Simulation summary

Calculations on a two-dimensional structure of Cd$_4$I$_3$Br$_3$Cl$_2$ with DFT (LDA) (remark: doubtful) yield an ionisation energy of 6.45 eV. With MACE-MPA-0 (machine-learned potential), we obtain for ZrHfTi$_2$O$_8$ (zirconium hafnium titanium oxide) in C222, #21 a cell volume per atom of 13.2 A^3/atom. With HSE06@PBE, we obtain for the (11$\bar{2}$0) facet of BaTlSiH in P3m1, #156 (9.0 Å slab) a calculated energy gap of 0.85 eV. With DFT (r2SCAN), we obtain for a $\mathrm{Mn_{Si}}$ center in Ge$_6$SiC in P3m1, #156 (substituted fraction x = 1/4) a density of states within about 0.4 eV of the Fermi energy of 0.129 states/eV per atom, a spin polarisation of the electronic states near the Fermi level of 29.75 %, a net spin magnetisation per cell of 3.503 μ_B and a largest local magnetic moment (spin contribution) of 3.494 μ_B. With HSE06@PBE, we obtain for a two-dimensional structure of SnSSe in C2/m, #12 (1 layer thick) a calculated energy gap of 1.49 eV. Measurements on SnSSe (alloy, P-3m1) find a band gap of 1.59 eV (nanostructure, diffuse reflectance). Calculations on a neutral Ga-on-Al antisite (next to 10 Al and 2 Ga) in GaAl6 in C2/m (35-atom cell) with DFT (PBE) yield a density of states within about 0.4 eV of the Fermi energy of 0.388 states/eV per atom. With MS2, we obtain for a (001) thin film of LiF (lithium fluoride) (~10 Å thick, outermost Li replaced by Ag) an electron affinity of 4.65 eV. With DFT (PBEsol), we obtain for KRb3F2Cl2 in Pm a calculated energy gap of 4.58 eV.